With DFT (r2SCAN), we obtain for Na3WO4Cl in P4/nmm a volume per atom of 16.4 A^3/atom. Experiment gives it a volume of 16.83 Å³/atom (293 K, diffraction). Calculations on Ta5Zn18 in I4mm with DFT (r2SCAN) yield a volume per atom of 14.9 A^3/atom. With DFT (r2SCAN), we obtain for InAlN2 in Pmc21 a volume per atom of 12.8 A^3/atom. Calculations on Cs2RuCl6 in #225 with r²SCAN+rVV10 yield a volume per atom of 28.7 A^3/atom.